First-principles data

Cd2AsBr in P3m1 by PET-OMAD-S+D3(BJ) (machine-learned potential) → atomic volume 29.1 Å3/atom
In2GaAlSb4 in I-4 by DFT-PBEsol → atomic volume 31.5 Å3/atom
GeTiO4 in P312, +1% (0001) biaxial strain, out-of-plane dimension fixed by DFT-PBEsol → E(ε) − E(0) -0.043 meV atom⁻¹, mean biaxial stress (tension positive) 0.270 GPa
AlN in Fm-3m, -0.8% isotropic strain within the (111) plane by PBE+D2 → atomic volume 8.2 Å3/atom; vs lab value: unstrained AlN (P63mc): volume = 10.43 Å³/atom (diffraction)
Rb2InCuCl6 in Fm-3m, +1.2% biaxial strain in the (001) plane by PET-OMAD-S (machine-learned potential) → E(ε) − E(0) 0.739 meV atom⁻¹, mean biaxial stress (tension positive) 0.347 GPa
TiO2 in R32, in the unit cell of SnO2 by DFT-PBE (remark: without LO-TO splitting) → top zone-centre optical mode 847 cm-1; vs lab value: unstrained TiO2 (rutile, P42/mnm): highest zone-centre phonon = 24.78 THz, or 826.6 cm⁻¹ (B2g mode, Raman scattering)
cubic perovskite YAlO3 in Pm-3m by DFT-HSE06 → calculated minimum direct band gap 5.050 eV
K2TaNbSe6 in P4/mmm by SevenNet-l3i5 (machine-learned potential) → C44 10.30 GPa, Poisson's ratio (Voigt–Reuss–Hill average) 0.365, longitudinal wave velocity of the polycrystalline aggregate 4.086 km/s, v_t (polycrystal) 1.883 km/s, Debye temperature derived from elastic moduli 209.1 K
Mo2S3Se in P3m1, +3.6% [11-20] uniaxial strain, lateral dimensions fixed by PBE0@PBE → calculated minimum direct band gap 2.387 eV
Hf3GeO8 in P-4m2, in the unit cell of Hf3ZrO8 by DFT-PBEsol → softest optical mode frequency at q = 0 (negative if unstable) -167.6 cm-1
AlGa2N3 in Imm2 by MACE-MPA-0+D3(BJ) (machine-learned potential) → Debye temperature derived from elastic moduli 658.8 K
GaInPSb in R3m, +0.8% axial strain in the [0001] direction by DFT-PBEsol → average lateral strain -0.162 %
AuPd9In2 in Cmmm, under an applied pressure of 6 GPa by SevenNet-0 (machine-learned potential) → atomic volume 15.8 Å3/atom
SnGe2C2 in R3m by DFT-PBE → ΔH_f 0.85 eV per atom
PbSnCSe in R3m, under an applied pressure of 2 GPa by DFT-HSE06 → calculated electronic band gap 0.67 eV
SrAl2ZrO6 in R32 by DFT-r2SCAN → electron band mass 1.42 mₑ